Calculated properties

YAuSi in #71 / DFT-r2SCAN / V/N: 20.6 Å³ per atom [experiment: YAuSi (P63mc): volume 20.03 Å³/atom (diffraction)]
Y6Co2Rh in #12 / DFT-r2SCAN / V/N: 23.9 Å³ per atom
LaRh3Ge2 in #74 / DFT-r2SCAN / V/N: 17.4 Å³ per atom
La5Cu2Ag in #140 / DFT-r2SCAN / V/N: 28.7 Å³ per atom
U4PS3 in #166 / DFT-r2SCAN / V/N: 21.9 Å³ per atom
BaGeAs2 in #122 / r2SCAN+rVV10 / V/N: 27.9 Å³ per atom
EuTl3 in #194 / DFT-r2SCAN / V/N: 28.7 Å³ per atom [experiment: EuTl3 (Pm-3m): volume 26.26 Å³/atom (diffraction)]
CaLaNi2As2 in P-3m1 / DFT-r2SCAN / V/N: 19.9 Å³ per atom
SrLa2Rh in #160 / DFT-r2SCAN / V/N: 39.2 Å³ per atom
Ca3Cu7Al2 in #166 / DFT-r2SCAN / V/N: 16.5 Å³ per atom
BaGa2AlGe in #44 / DFT-r2SCAN / V/N: 22.7 Å³ per atom
LaYGaAl in F-43m / DFT-r2SCAN / V/N: 25.2 Å³ per atom
HfNH in #216 / DFT-r2SCAN / V/N: 10.1 Å³ per atom
ordered Hf0.5Ti0.5Zn2 in #47 / DFT-r2SCAN / V/N: 15.8 Å³ per atom
Na8SiSb4 in Fd-3m / r2SCAN+rVV10 / V/N: 29.1 Å³ per atom
MnFeB2 in Pmn21 / DFT-r2SCAN / V/N: 8.2 Å³ per atom
PbCd2ZnF8 in P2/m / DFT-r2SCAN / V/N: 15.1 Å³ per atom
C13H12N4O2 in #2 / r2SCAN+rVV10 / V/N: 9.2 Å³ per atom
Rb2ZrBr4Cl2 in #139 / r2SCAN+rVV10 / V/N: 31.5 Å³ per atom
KScCl4 in #60 / r2SCAN+rVV10 / V/N: 29.7 Å³ per atom
LaTe in #194 / r2SCAN+rVV10 / V/N: 33.9 Å³ per atom [experiment: LaTe (Fm-3m): volume 33.32 Å³/atom (diffraction)]
Na2Co2F7 in C2/m / r2SCAN+U / V/N: 12.5 Å³ per atom
Sc5Hf5Si6 in #38 / DFT-r2SCAN / V/N: 19.0 Å³ per atom
Sc2NiB6 in #55 / DFT-r2SCAN / V/N: 9.2 Å³ per atom
AuZnAl in Fddd / DFT-r2SCAN / V/N: 18.1 Å³ per atom
CaZrFe2Si2C in Cm / DFT-r2SCAN / V/N: 14.8 Å³ per atom
Pr2(CN2)3 in #12 / DFT-r2SCAN / V/N: 14.5 Å³ per atom
RhPdCu6 in #123 / DFT-r2SCAN / V/N: 12.3 Å³ per atom
FeNi5Ir2 in #55 / DFT-r2SCAN / V/N: 11.8 Å³ per atom
CsP4H7 in #1 / DFT-r2SCAN / V/N: 17.6 Å³ per atom
FrLiCdO2 in #12 / DFT-r2SCAN / V/N: 18.1 Å³ per atom
CeAuN in P4/nmm / DFT-r2SCAN / V/N: 19.0 Å³ per atom